DFT results

DFT (r2SCAN) predicts that LiInO2 [I-42d] has a hole conductivity effective mass (directional harmonic mean) of 0.930 m_0. DFT-PBEsol predicts that Ti2RuAgAl2 [P-6m2] has a lowest optical-branch frequency at the BZ center (negative for an imaginary mode) of 38.91 cm-1. DFT (r2SCAN) gives BaZnAl3 [I4mm] a formation energy from the elements of -0.3 eV per atom. r2SCAN+D3(BJ)-ATM gives NbWSbP [Imm2] a formation energy from the elements of -0.3 eV per atom. DFT (LDA) predicts that TaRh [P4/nmm] has a calculated bandgap energy of 0.0 eV. Experiment gives TaRh (phase not stated) a band gap of 0 eV (a metal, no gap). hybrid DFT (HSE06) gives CsK2Ac3Te6 [C2/m] a formation energy from the elements of -1.7 eV per atom. PET-OMAD-S (machine-learned potential) gives Ca2Rh3P [R-3m] a lowest optical-branch frequency at the BZ center (negative for an imaginary mode) of 91.61 cm-1. DFT (LDA) predicts that Al3PAs2 [I-4m2] (+1.6% biaxial strain in the (110) plane) has an energy difference ΔE with respect to the unstrained lattice of 3.897 meV per atom and a mean in-plane stress σ_∥ (positive = tensile) of 1.790 GPa. LAK predicts that C54 RuAl2 (-1.5% uniaxial strain along [010]) has an average volume per atom of 14 Å^3/atom. DFT-PBEsol gives Hg2STe [R3m] a calculated bandgap energy of 0.0 eV. PET-MAD-S 1.6 (machine-learned potential) predicts that SnCGeSi5 [Pmm2] (+4.5% shear strain between [001] and [010]) has an energy difference ΔE with respect to the unstrained lattice of 8.473 meV per atom and a tangential stress of 3.169 GPa. DFT (LDA) predicts that copper(I) tetrathiophosphate [P-43m] has an average volume per atom of 16 Å^3/atom. In the lab, Cu3PS4 (Pmn21) shows a volume of 17.52 Å³/atom (diffraction). PBEsol+DMFT predicts that RuGa2 [Fddd] (+0.75% biaxial strain in the (001) plane) has a largest lasting magnetic moment of any d shell in the paramagnetic regime of 0.000 μ_B and an instantaneous d-shell moment (maximum over sites) of 1.465 μ_B. DFT (r2SCAN) predicts that SrCd2O3 [Cmmm] has an average volume per atom of 16 Å^3/atom. DFT (LDA) predicts that RbBaSb [P63/mmc] has a formation energy from the elements of -0.7 eV per atom. DFT-PBEsol predicts that BaGa3Mg [I4mm] (remark: without LO-TO splitting) has a maximum zone-center phonon frequency (no LO-TO splitting) of 258 cm-1. BLYP predicts that SrAg2Se2 [P-3m1] has a calculated direct gap E_g,dir of 0.620 eV. rVV10 predicts that BiOF [P3m1] has an average volume per atom of 17 Å^3/atom. In experiments on BiOF (P4/nmm), the volume is 14.66 Å³/atom (diffraction). DFT-PBEsol gives Ti3V3C4Si2 [P3m1] an average volume per atom of 11 Å^3/atom. PBEsol+SOC predicts that HfTiMoCo [P4mm] (on the lattice of HfTiMoPt) has a total magnetic moment per atom of 0.1 μB per atom. DFT-PBEsol gives LaZrN2 [R-3m] (on the lattice of YZrN2) an electrical resistivity at 300 K of 12 μΩ·cm. r2SCAN+SOC predicts that CuAl2-type Ta2Ni (-2% biaxial strain in the (100) plane) has an average DOS within approximately ±0.2 eV of the Fermi level of 0.837 states/eV per atom, an energy difference ΔE with respect to the unstrained lattice of 14.86 meV per atom and a mean in-plane stress σ_∥ (positive = tensile) of -7.983 GPa. DFT-PBEsol predicts that In4GaP3As2 [R3m] has an average volume per atom of 25 Å^3/atom. DFT (LDA) gives Ta5WLi4 [Cmmm] a formation energy from the elements of 0.3 eV per atom.